Cs2U2W2O13 (P-1): theory against experiment

### Volume
| source | value | notes |
|---|---|---|
| r²SCAN | 19.1 Å³/atom | calculated |
| expt. | 18.64 Å³/atom | 298 K, diffraction |